## MgPb3S6Sn2 (P3m1), on the lattice of MgPb3Sn2Se6
DFT (r2SCAN) results
calculated smallest direct gap: 1.222 eV

## BaMgAl (I4/mmm), +1% uniaxial strain along [110]
hybrid DFT (HSE06) results
remark: without LO-TO splitting
highest zone-center phonon: 283 cm-1

## AuCuDy2 (Fm-3m)
DFT (PBEsol) results
density of states within about 0.2 eV of the Fermi level: 4.841 states/eV per atom
mean Fermi velocity: 0.753 10⁵ m/s
spin polarisation near the Fermi level: -88.44 %
largest spin moment on one atom: 4.669 μB

## Ca2Cl5Rb (Immm), at 6 GPa
hybrid DFT (HSE06) results
calculated band gap: 5.88 eV

## As4In6PSb (Pmm2)
DFT (PBEsol) results
shear modulus (Hill average): 25.30 GPa
Young's modulus (Hill average): 65.73 GPa
Poisson's ratio (Hill average): 0.299
Vickers hardness (empirical estimate): 3.820 GPa
longitudinal speed of sound in a polycrystal: 4.009 km/s
transverse speed of sound in a polycrystal: 2.147 km/s

## Bi3SbS4F4 (Pm)
DFT (LDA) results
remark: doubtful: the cell and its end members may not have kept one structure
energy of mixing from BiSF and SbSF in the Pnma structure: 1.653 meV/atom

## CuPt5Zn2 (I4/mmm)
DFT (PBEsol) results
shear modulus (Hill average): 80.69 GPa
Young's modulus (Hill average): 216.8 GPa
elastic constant C11: 367.8 GPa
elastic constant C12: 135.1 GPa
elastic constant C13: 197.5 GPa
elastic constant C33: 284.1 GPa

## Zr3Ti3Te4 (Amm2), +1% uniaxial strain along [100]
r2SCAN+D3(BJ) results
remark: without LO-TO splitting
highest zone-center phonon: 250 cm-1

## O8TiZr3 (I-42m)
DFT (PBEsol) results
volume: 10.9 Å³/atom

## GeLu3Se2 (Immm)
r2SCAN-L results
volume: 22.9 Å³/atom

## FrLiS (Cmcm)
DFT (r2SCAN) results
lowest optical phonon at the zone centre (negative if imaginary): -42.78 cm⁻¹
mean electronic relative permittivity: 3.184
long-wavelength refractive index (mean over directions): 1.784

## As2Ga3P (P63mc)
DFT (r2SCAN) results
lattice constant a: 3.942 Å
lattice constant c: 19.52 Å
density: 4.931 g/cm³
mean distance to the nearest neighbour: 2.406 Å

## N2ScY (P3m1)
hybrid DFT (HSE06) results
calculated smallest direct gap: 1.694 eV

## S2Se4Zr3 (R3), +2% uniaxial strain along [0001]
r2SCAN+D3(BJ) results
energy relative to the unstrained cell: 0.999 meV/atom
uniaxial stress, positive in tension: 0.616 GPa

## Cu2O4Sr (I41/a)
DFT (r2SCAN) results
lattice constant a: 5.953 Å
lattice constant c: 9.464 Å
density: 5.519 g/cm³
mean distance to the nearest neighbour: 1.934 Å

## FScSe (C2/m)
DD-RSH-CAM results
calculated smallest direct gap: 3.114 eV

## orthorhombic antimony selenide
DD-r2SCANH results
calculated band gap: 1.34 eV
observed: band gap 1.2 eV (orthorhombic, 0 K, approximate)

## HP-bismuth oxide (P31c)
DFT (LDA) results
calculated smallest direct gap: 1.634 eV
observed: Bi2O3 (β, tetragonal, P-421c): band gap 2.58 eV

## manganese aluminum boride MAB phase
DFT (r2SCAN) results
volume: 8.9 Å³/atom
observed: volume 9.35 Å³/atom (diffraction)

## Na8OSe3 (Pm-3m)
mBJ results
electron effective mass: 0.42 m_e

## Ca2I6V (P-31m)
vdW-DF2 results
volume: 41.2 Å³/atom

## Hf2TaCN (R3m)
PET-MAD-S 1.6 (machine-learned potential) results
volume: 13.6 Å³/atom

## CrRh (P4/mmm)
hybrid DFT (HSE06) results
elastic constant C13: 183.5 GPa
elastic constant C33: 516.0 GPa
elastic constant C44: 194.4 GPa
Poisson's ratio (Hill average): 0.253
longitudinal speed of sound in a polycrystal: 7.183 km/s
transverse speed of sound in a polycrystal: 4.132 km/s

## B3V (R-3m)
optB88-vdW results
density of states within about 0.2 eV of the Fermi level: 0.400 states/eV per atom